DFT results

formula	symmetry	system	method	remark	result	lab value
Cd4Hg4Se7Te	Pmm2	-	PBEsol	-	ΔH_f -0.36 eV per atom	-
MgS	F-43m	-	GW (G₀W₀@PBE)	-	computed band-gap energy 4.97 eV	-
rhombohedral Rh4CuAl3	R-3m	ε_[1-100] = +1%, uniaxial	PBEsol	-	DOS within ~0.2 eV of E_F 0.369 states/eV per atom; E_strain 1.044 meV atom⁻¹; tension-positive uniaxial stress 2.667 GPa	-
monoclinic Hf2Pd3Au4	C2/m	ε_[010] = +1.6%, uniaxial	r2SCAN	-	average volume per atom 17.0 Å³/atom	-
triclinic C9H9ClN2O2	P-1	+0.8% (001) biaxial strain	optB88-vdW	-	computed band-gap energy 2.38 eV	-
hexagonal La3Sb2Te	P63/mmc	-	PET-MAD-S 1.6 (machine-learned potential)	without LO-TO splitting	highest phonon wavenumber at q = 0 (without LO–TO splitting) 139 1/cm	-
cubic ZrMn4In	F-43m	parallel spin configuration	LDA	doubtful	average volume per atom 13.1 Å³/atom	-
orthorhombic MnFeCo20Pt2	Amm2	-	PBEsol	doubtful: the cells may be in different spin or electronic states, so their differences needn't come from the stated change	DOS within ~0.4 eV of E_F 1.155 states/eV per atom; near-E_F spin polarization -30.41 %; maximum spin magnetic moment on a single atom 2.377 Bohr magnetons	-
orthorhombic IrCo2Cu2Al	Imm2	-	HSE06	-	DOS within ~0.2 eV of E_F 0.278 states/eV per atom; near-E_F spin polarization -10.70 %; maximum spin magnetic moment on a single atom 2.214 Bohr magnetons	-
hexagonal Sc3RuIr2Al3	P-62m	ε_[0001] = -2.4%, uniaxial	vdW-DF3-opt1	-	DOS within ~0.2 eV of E_F 0.774 states/eV per atom; E_strain 3.360 meV atom⁻¹; tension-positive uniaxial stress -2.836 GPa	-
monoclinic VNi2Ge	P21/m	-	RPA@r2SCAN	-	ΔH_f -0.24 eV per atom	-
tetragonal FeCoIn	I4mm	-	PBEsol	-	elastic stiffness c12 116.9 GPa; elastic stiffness c13 126.4 GPa; elastic stiffness c33 177.8 GPa; elastic stiffness c44 87.86 GPa; maximum spin magnetic moment on a single atom 2.492 Bohr magnetons; E_MCA (positive: easy axis, negative: easy plane) -0.032 meV atom⁻¹	-
tetragonal Os4Pt5	I4/mmm	-	r2SCAN	-	ΔH_f 0.09 eV per atom	-
orthorhombic CaMgPb2P4	Aem2	-	r2SCAN	-	total-energy difference E − E(ordered I-4) 19.84 meV atom⁻¹	-
CsCl-type CoGa	-	-	CHGNet 0.3.0 (machine-learned potential)	-	average volume per atom 12.0 Å³/atom	volume = 11.98 Å³/atom (diffraction)
CS2	Pnma	at 1 GPa	HSE06+D3	-	longest S bond length in the first coordination shell 1.541 Å; relative volume change -15.50 %	-
Pt7In	Fm-3m	-	PET-OMat-S (machine-learned potential)	-	incompressibility 211 GPa	-
orthorhombic Sc6S2OSe6	Imm2	-	PBEsol	-	average volume per atom 29.3 Å³/atom	-
trigonal Ni7PtSn8	P-3m1	ε_[1-100] = -2.25%, uniaxial	HISS	-	computed band-gap energy 0.00 eV	-
cubic MgZrRhIn	F-43m	-	PBEsol	without LO-TO splitting	highest phonon wavenumber at q = 0 (without LO–TO splitting) 297 1/cm	-
trigonal YV2O6	P-31m	-	PBEsol	-	optical reflectance for 589 nm light 26.23 %; RI at 589 nm 3.098; extinction coefficient k at 589 nm 0.066; RI at 193 nm 2.116; extinction coefficient k at 193 nm 1.766	-
rhombohedral Co4Sn	R-3m	-	HSE06	doubtful	ΔH_f 0.19 eV per atom	-
monoclinic Pb2Sn2S3Te	Cm	-	OFR2	-	average volume per atom 26.8 Å³/atom	-
triclinic Mg3ZnHg2S4Se2	P1	-	PBEsol	-	ΔH_f -0.88 eV per atom	-